[r²SCAN] ordered Ge0.75Si0.25O2 (C2/m, #12), neutral missing silicon atom, 48-atom cell: theoretical maximum bandgap in the neighbourhood of the Fermi energy = 2.748 eV, theoretical electronic gap between occupied and empty levels = 0.307 eV
[PBE] scandia (Sc2O3) (R-3c, #167), lead dopant on a scandium site, 3.57% Pb: theoretical maximum bandgap in the neighbourhood of the Fermi energy = 2.229 eV, theoretical electronic gap between occupied and empty levels = 0.290 eV; vs experiment: undoped Sc2O3 (Ia-3): band gap = 6.3 eV
[r2SCAN+D3(BJ)] α-BeCl2 (Ibam): theoretical maximum bandgap in the neighbourhood of the Fermi energy = 7.064 eV, theoretical electronic gap between occupied and empty levels = 7.064 eV
[HSE06@PBE] ordered Sn0.5Si0.5O2 (P-421m, #113), neutral tin on the silicon site, 24-atom cell: theoretical maximum bandgap in the neighbourhood of the Fermi energy = 4.208 eV, theoretical electronic gap between occupied and empty levels = 4.208 eV
[PBE0] wurtzite copper iodide, cadmium dopant on a copper site, 1 in 18: theoretical maximum bandgap in the neighbourhood of the Fermi energy = 1.481 eV, theoretical electronic gap between occupied and empty levels = 1.149 eV, maximum site-projected spin moment = 0.247 μB; vs experiment: undoped CuI (F-43m): band gap = 2.95 eV (298 K)
[r²SCAN] ordered In0.25Ga0.25Al0.5N (P-42m, #111), neutral missing indium atom, 32-atom cell: theoretical maximum bandgap in the neighbourhood of the Fermi energy = 1.025 eV, theoretical electronic gap between occupied and empty levels = 0.684 eV
[PBE+D4] Cd2HgS3 (P3m1), neutral S vacancy (site 4 of 6), 36-atom cell: theoretical maximum bandgap in the neighbourhood of the Fermi energy = 0.615 eV, theoretical electronic gap between occupied and empty levels = 0.615 eV
[PBEsol] Rb2Cs2PCl (R-3m, #166), sulfur dopant on a chlorine site, 1 in 4: theoretical maximum bandgap in the neighbourhood of the Fermi energy = 0.244 eV, theoretical electronic gap between occupied and empty levels = 0.000 eV
[PBEsol] BiSbSeTe2, two-dimensional crystal: theoretical maximum bandgap in the neighbourhood of the Fermi energy = 0.660 eV, theoretical electronic gap between occupied and empty levels = 0.660 eV
[PBEsol] Y3Sc2InN6 (P2/m, #10): theoretical maximum bandgap in the neighbourhood of the Fermi energy = 0.480 eV, theoretical electronic gap between occupied and empty levels = 0.480 eV
[PBE] GaAl2N3 (Cmc21, #36), magnesium dopant on a gallium site, 1 in 4: theoretical maximum bandgap in the neighbourhood of the Fermi energy = 3.235 eV, theoretical electronic gap between occupied and empty levels = 0.000 eV; vs experiment: GaAl2N3 (alloy, P63mc): band gap = 4.87 eV (film, optical transmittance and reflectance)
[PBE0@PBE] ordered Mg0.75Zn0.25S0.5Te0.5 (Cmm2, #35): theoretical maximum bandgap in the neighbourhood of the Fermi energy = 2.986 eV, theoretical electronic gap between occupied and empty levels = 2.986 eV
[HSE06] Zn2TiO4 (P4122): theoretical maximum bandgap in the neighbourhood of the Fermi energy = 4.072 eV, theoretical electronic gap between occupied and empty levels = 4.072 eV; vs experiment: Zn2TiO4 (cubic inverse spinel, Fd-3m): optical gap = 3.44 eV (direct Tauc plot, phase assigned within multiphase powder, diffuse reflectance Tauc plot)
[PBE] germanium (Ge) (P43212, #96): theoretical maximum bandgap in the neighbourhood of the Fermi energy = 0.308 eV, theoretical electronic gap between occupied and empty levels = 0.308 eV
[PBE+rVV10L] ordered Na0.5Li0.5NbO3 (R3, #146), neutral lithium interstitial, 40-atom cell: theoretical maximum bandgap in the neighbourhood of the Fermi energy = 2.642 eV, theoretical electronic gap between occupied and empty levels = 0.000 eV
[LDA] wurtzite silicon carbide, boron dopant on a carbon site, 1 in 18: theoretical maximum bandgap in the neighbourhood of the Fermi energy = 1.851 eV, theoretical electronic gap between occupied and empty levels = 0.000 eV; vs experiment: undoped SiC (2H, P63mc): band gap = 3.2 eV